r²SCAN predicts that the YNiGeSi(001) surface [Cmcm] (film 6.0 angstroms in thickness) has a work function of 4.17 eV.
GGA-PBEsol predicts that the Sr2NiCuP2(11-20) surface [P-6m2] (film 4.0 angstroms in thickness) has a density of states within about 0.2 eV of the Fermi level of 0.729 states/eV per atom.
GGA-PBEsol gives SrMnGe [P4/nmm] a lattice constant a of 3.972 Å, a lattice constant c of 9.024 Å, a density of 5.019 g/cm³, a mean distance to the nearest neighbour of 2.662 Å and a shortest distance between two atoms of 2.420 Å. Experimentally, it has a = 4.398, c = 7.518 Å (diffraction).
HSE06 predicts that the TiPt2Cu(110) surface [P4/mmm] (film 6.8 angstroms in thickness) has a theoretical band gap of 0.00 eV.
r2SCAN+rVV10 predicts that Pd3NiGa4 [R3] has a density of states within about 0.4 eV of the Fermi level of 0.298 states/eV per atom.
HSE06 gives the BaCa2Mg2In2(11-20) surface [R-3m] (film 5.1 angstroms in thickness) a density of states within about 0.2 eV of the Fermi level of 0.858 states/eV per atom.
HSE12s gives the (11-20) surface of In3Al2PSb4 [R3m] (6.6 Å film) (remark: doubtful: it includes the strain energy of another functional's geometry) a surface energy of 0.55 J/m2.
GGA-PBEsol predicts that the CaYPt4In2(11-20) surface [P-6m2] (film 11.3 angstroms in thickness) has a surface energy of 1.23 J/m2.
r2SCAN+SOC gives the point defect Au_Ag in Hf2AgS4 [Fd-3m] (Au doping level: 12.5%) a density of states within about 0.4 eV of the Fermi level of 0.357 states/eV per atom.
optPBE-vdW gives the Pb6STe5(10-10) surface [P-3m1] (film 7.8 angstroms in thickness) an electron affinity of 4.36 eV.
rVV10 gives Cu2VS4 [P-42m] a formation energy of -0.60 eV/atom.
r²SCAN predicts that a neutral Sc vacancy in MgSc2Pt2 [P4/mbm] (30-atom cell) has a mean outward shift of the defect site's first shell of neighbours of -0.055 Å and a largest shift of a host atom of 0.064 Å.